DFT results

| compound | symmetry | measured | functional | mean atomic volume [Å³ per atom] |
|---|---|---|---|---|
| KSnAs | P63mc, No. 186 | volume 31.21 Å³/atom (diffraction) | vdW-DF3-opt2 | 31.3 |
| NeVOF2 | P4mm, No. 99 | - | DFT-r2SCAN | 11.4 |
| Ca2Ni3Ge2Si2 | Cmcm, No. 63 | - | DFT-r2SCAN | 16.6 |
| SbAsO3 | P213 | SbAsO3 (P21/c): volume 16.33 Å³/atom (diffraction) | DFT-PBE | 25.4 |
| Sr2OsSbO6 | P21/c, No. 14 | - | DFT-r2SCAN | 13.9 |
| Ba2HgAs2 | Pnnm, No. 58 | - | r²SCAN+rVV10 | 36.6 |
| Ba2BiAt | Fd-3m | - | r²SCAN+rVV10 | 47.5 |
| Ba3Ti3O6(BO3)2 | P-62m, No. 189 | volume 13.03 Å³/atom (diffraction) | DFT-PBE | 13.1 |
| BiCdO2Cl | P21/m | volume 18.65 Å³/atom (293 K, diffraction) | DFT-r2SCAN | 19.0 |
| Ag3CuF6 | P-1 | - | r²SCAN+rVV10 | 13.0 |
| NaPt2O4 | P-1, No. 2 | - | r²SCAN+rVV10 | 13.2 |
| Sc2Hf5O13 | Cm | - | DFT-PBE | 14.2 |
| ScPaF8 | P-42c, No. 112 | - | DFT-r2SCAN | 11.9 |
| YPtGa | P-62m, No. 189 | - | DFT-r2SCAN | 19.6 |
| LuNiSi3 | Cmmm, No. 65 | - | DFT-r2SCAN | 15.6 |
| sodium tetrafluoroborate (NaBF4) | P-43m, No. 215 | NaBF4 (Cmcm): volume 12.11 Å³/atom (diffraction) | DFT-r2SCAN | 12.2 |